Calculated properties

According to HSE, the As1 Li1 Mg1 (100) surface (P4/nmm) (11.8 Å film) has an electron affinity (EA) of 3.57 eV.
At the RPBE level, the zinc-blende GaP (110) surface (F-43m) (5.8 Å film) shows an electron affinity (EA) of 4.72 eV. In experiments on it, the electron affinity is 3.74 eV ((110) face, photoemission ionisation energy less the band gap).